First-principles data

## RbIrS2 [P-3m1]
r2SCAN+SOC results
average volume per atom: 21.5 Å3/atom

## orthorhombic tridymite (SiO2) [C222_1], under 3 GPa
r2SCAN-L results
average volume per atom: 13.1 Å3/atom
experiment: SiO2 (C2221) at ambient pressure: volume 15.08 Å³/atom (diffraction)

## Li2Pb [Cmcm]
HSE06 results
average volume per atom: 20.3 Å3/atom

## Cd5Se4Te [C2/m]
r²SCAN results
average volume per atom: 24.1 Å3/atom

## RbAg3Mg4Sb4 [I4mm]
r²SCAN results
average volume per atom: 30.9 Å3/atom

## Be3Hg2Se3Te2 [Cm]
PET-OMat-S (machine-learned potential) results
average volume per atom: 24.1 Å3/atom

## CaCu2GaAl [I-4m2]
PET-OMAD-S (machine-learned potential) results
average volume per atom: 17.2 Å3/atom

## PtPdSe4 [C2/m], -0.75% biaxial strain in the (100) plane
rVV10 results
average volume per atom: 21.3 Å3/atom

## Sr2TaNO3 [Cmcm], biaxial ε∥ = -3.6%, (010) plane
r2SCAN+rVV10 results
average volume per atom: 14.0 Å3/atom

## RuO4 [I-42m], under 3 GPa
HSE06+D3 results
average volume per atom: 13.9 Å3/atom

## Mg2NiO3 [Immm]
OFR2 results
average volume per atom: 9.1 Å3/atom

## beta-W, under uniaxial strain of +0.5% in the [110] direction
MACE-MPA-0 (machine-learned potential) results
average volume per atom: 16.2 Å3/atom
experiment: unstrained W (Pm-3n): volume 16.42 Å³/atom (diffraction)

## Y6BiO12 [R-3], under uniaxial strain of -0.8% in the [0001] direction
HISS results
average volume per atom: 13.7 Å3/atom

## RuAgGaAl [F-43m]
r2SCAN+D3(BJ)-ATM results
average volume per atom: 14.4 Å3/atom

## Sr5Se4Te [I4/m]
PBEsol results
average volume per atom: 31.0 Å3/atom

## HfAlC2 [P4/mmm], under uniaxial strain of +1.2% in the [001] direction
PBEsol results
average volume per atom: 11.3 Å3/atom

## BiInSb2S6 [R3m]
rVV10 results
average volume per atom: 25.0 Å3/atom

## GeHfO4 [Cmmm]
PBEsol results
average volume per atom: 11.0 Å3/atom
experiment: GeHfO4 (I41/a): volume 10.34 Å³/atom (diffraction)

## PtPdZn [I4mm]
PBEsol results
average volume per atom: 14.1 Å3/atom

## Li2AgSn [Fm-3m]
HSE06 results
average volume per atom: 17.1 Å3/atom
experiment: volume 17.68 Å³/atom (diffraction)

## CaAsN [P2_1/m]
PBE0 results
average volume per atom: 18.3 Å3/atom

## SrMg2Bi2 [I4/mmm], biaxial ε∥ = -2%, (001) plane
r²SCAN results
average volume per atom: 30.1 Å3/atom

## Au2As [Fm-3m]
HSE12 results
average volume per atom: 20.1 Å3/atom

## NiPt3Al [Cm]
PET-OMat-S (machine-learned potential) results
average volume per atom: 14.4 Å3/atom

## PtRh2 [P-3m1]
r²SCAN results
average volume per atom: 14.3 Å3/atom

## CsCl-type PdIn
TM results
average volume per atom: 17.2 Å3/atom

## HgAl2Se2Te2 [C2]
PBEsol results
average volume per atom: 28.5 Å3/atom

## orthorhombic LaYO3 [Pnma], +1.2% biaxial strain in the (001) plane
PBEsol results
average volume per atom: 15.1 Å3/atom

## BeHg4S5 [I-4]
r²SCAN results
average volume per atom: 23.1 Å3/atom

## Na2AgSb [Cmcm]
PBEsol results
average volume per atom: 25.6 Å3/atom
experiment: volume 26.50 Å³/atom (diffraction)

## YTeH [P-6m2], -2.4% uniaxial strain along [0001]
PBEsol results
average volume per atom: 18.5 Å3/atom

## InGa4AlSb6 [P3m1], under uniaxial strain of -4.5% in the [11-20] direction
r²SCAN results
average volume per atom: 29.3 Å3/atom